Task: estimate the DFT (r2SCAN) result for the (001) surface of KNaO (space group P4/nmm).
Answer: ionization energy 1.96 eV

Task: estimate the DFT (r2SCAN) result for the orthorhombic La3Pt2Si3(010) surface (space group Cmcm).
Answer: work function φ 3.04 eV

Task: estimate the r2SCAN+rVV10 result for rhombohedral LiSnBr3 (space group R3c).
Answer: mean atomic volume 28.7 Å^3/atom

Q: What does DFT (r2SCAN) give for trigonal CdAs2O6 (space group P-31m)?
A: The mean atomic volume is 11.1 Å^3/atom.
Experimentally, it has a volume of 10.91 Å³/atom (293 K, diffraction).

Q: What does DFT (r2SCAN) give for orthorhombic Ti4Fe2As3 (space group Amm2)?
A: The formation energy from the elements is -0.76 eV/atom.

Q: What does r2SCAN+rVV10 give for a neutral missing Hg atom (V_Hg) in tetragonal AgHg2AlSe4 (space group I-4) (mercury-rich environment)?
A: The formation energy is 1.63 eV.

Q: What does hybrid DFT (HSE06) give for triclinic Sr2La2MgTi3O12 (space group P1)?
A: The formation energy from the elements is -3.32 eV/atom.

Task: estimate the r2SCANh result for zinc-blende CdTe (space group F-43m).
Answer: calculated smallest direct band-gap energy Eg,dir 1.65 eV, calculated density 5.66 g cm⁻³ and formation energy with respect to competing phases -357 meV atom⁻¹
When it is measured, the band gap is 1.5 eV (sphalerite, at Γ) and the density is 5.86 g/cm³ (cubic).